First-principles data

Compound, Space group, Theory, Result, measured
CoF2·2H2O, C2/m, r2SCAN+rVV10, theoretical energy gap 1.6 eV, -
CsNbF6, Fm-3m, hybrid DFT (HSE06), "theoretical smallest direct band-gap energy E_g,dir 7.79 eV", -
Sr2Co2O5, Pmmm, r2SCAN+U, cell volume per atom 13 Å³/atom, Sr2Co2O5 (Ima2): volume = 13.36 Å³/atom (diffraction)
OsCl4, Cmmm, r2SCAN+rVV10, E_f -0.7 eV per atom, OsCl4 (phase not stated): formation enthalpy = -255 kJ/mol (298 K)